DFT results

When CaB6 (calcium hexaboride) (Pm-3m) (ε_[001] = -0.75%, uniaxial) is calculated with MACE-MPA-0+D3(BJ) (machine-learned potential), the atomic volume is 10 Å^3/atom. As measured, unstrained CaB6 (Pm-3m) has a volume of 10.21 Å³/atom (diffraction).

We ran PBEsol on Ti3CuAl2 (P2/m) and found that its atomic volume is 15 Å^3/atom.

When ordered W0.5Mo0.5SSe (P3m1) (ε_[11-20] = -1%, uniaxial) is calculated with PBE+D3(BJ), the atomic volume is 18 Å^3/atom.

We ran MACE-MPA-0+D3(BJ) (machine-learned potential) on Sb2Te3 (Pnma) and found that its atomic volume is 32 Å^3/atom. Measurements on Sb2Te3 (R-3m) find a volume of 31.97 Å³/atom (302 K, diffraction).

We ran PBE on TiMo5N6 (C2/m) and found that its atomic volume is 10 Å^3/atom.

When Sn2BiSb3Te8 (Cm) (+1.5% biaxial strain in the (100) plane) is calculated with rev-vdW-DF2, the atomic volume is 33 Å^3/atom.

When δ-AuSn (P63/mmc) is calculated with LAK, the atomic volume is 25 Å^3/atom. When it is measured, the volume is 22.35 Å³/atom (diffraction).

We ran PET-OMat-S (machine-learned potential) on Hf6ZrN7 (C2/m) (+0.8% biaxial strain in the (001) plane) and found that its atomic volume is 12 Å^3/atom.

We ran PBEsol on ferberite (FeWO4) (P2/c) (-1% uniaxial strain along [001]) and found that its atomic volume is 11 Å^3/atom. Experiment gives unstrained FeWO4 (P2/c) a volume of 11.25 Å³/atom (diffraction).

When W2NbCN2 (Pm) is calculated with r²SCAN, the atomic volume is 11 Å^3/atom.

When TlSbO2 (P4mm) (biaxially strained by -2.25% in the (001) plane) is calculated with MACE-MPA-0+D3(BJ) (machine-learned potential) (remark: doubtful: it relaxed to a cell whose proportions differ from the given one's by over 8%), the atomic volume is 20 Å^3/atom.

We ran revTPSS on rock-salt HfC (Fm-3m) (at 3 GPa) and found that its atomic volume is 12 Å^3/atom.

We ran r²SCAN on TiCu2Al (P4mm) and found that its atomic volume is 14 Å^3/atom. As measured, TiCu2Al (Fm-3m) has a volume of 13.66 Å³/atom (diffraction).

We ran PBE on MgZrH6 (R-3m) and found that its atomic volume is 7 Å^3/atom.

We ran r²SCAN on MoAl (Cmmm) and found that its atomic volume is 15 Å^3/atom.

We ran PBE on Pd5InAs (P4/mmm) (biaxially strained by +2% in the (001) plane) and found that its atomic volume is 17 Å^3/atom.

When LaVO3 (Pm-3m) is calculated with MACE-MPA-0 (machine-learned potential) (remark: not the ground state), the atomic volume is 12 Å^3/atom. Experimentally, it has a volume of 11.96 Å³/atom (diffraction).

When Ge2Sb2Te5 (GST) (Cm) (ε_[001] = +3%, uniaxial) is calculated with PBE, the atomic volume is 33 Å^3/atom.

We ran PBE on cubic hafnium oxide (Fm-3m) and found that its atomic volume is 11 Å^3/atom. Experiment gives it a volume of 11.15 Å³/atom (diffraction).

We ran r²SCAN on NaGe5 (P-42_1m) and found that its atomic volume is 21 Å^3/atom.

When Te11Se (C2) (+1% biaxial strain in the (001) plane) is calculated with PBEsol, the atomic volume is 32 Å^3/atom.

When cubic rhenium trioxide (Pm-3m) (P = 10 GPa) is calculated with optB88-vdW, the atomic volume is 13 Å^3/atom. Experimentally, ReO3 (Pm-3m) at ambient pressure has a volume of 13.02 Å³/atom (diffraction).

When LiCoOS (R3m) (P = 8 GPa) is calculated with PBEsol, the atomic volume is 10 Å^3/atom.

When AlB2As3 (P3m1) is calculated with r²SCAN, the atomic volume is 17 Å^3/atom.